Computed values

Task: estimate the PBEsol result for TaAgO<sub>3</sub> [R-3c, #167] (+4.5% uniaxial strain along [1-100]) (remark: doubtful).
Answer: CBM effective mass 0.45 m_e

Task: estimate the mBJ result for CoCdF<sub>4</sub> [Cmmm, #65].
Answer: CBM effective mass 0.62 m_e

Task: estimate the SevenNet-0 (machine-learned potential) result for HgSO4 [Pmn21].
Answer: volume 13.7 Å3/atom
Measurements on it find a volume of 12.65 Å³/atom (diffraction).

Task: estimate the PBE result for ordered CdW<sub>0.5</sub>Mo<sub>0.5</sub>O<sub>4</sub> [P2, #3] (+2.4% uniaxial strain along [001], other dimensions held).
Answer: strain energy E<sub>s</sub> 4.652 meV per atom and stress along the uniaxial loading direction (positive for tension) 4.668 GPa

Task: estimate the SCAN result for IrLi [P-6m2, #187] (remark: doubtful).
Answer: mean density of states in a window of roughly ±0.2 eV centred on E<sub>F</sub> 0.503 states/eV per atom

Task: estimate the LDA (VWN) result for NiCoFe [P3m1, #156].
Answer: magnetic moment per atom 1.61 μ_B/atom
When Fe0.3333Co0.3333Ni0.3333 (alloy, Fm-3m) is measured, the saturation moment per atom is 1.7 μB (5 K, SQUID magnetometry).

Task: estimate the SevenNet-l3i5 (machine-learned potential) result for SnTi<sub>3</sub> [Pm-3m, #221].
Answer: volume 18.1 Å3/atom

Q: What does PBEsol give for Ag<sub>2</sub>O<sub>3</sub> [Fdd2, #43]?
A: The distance from Ag to its farthest first-shell neighbor is 2.036 Å.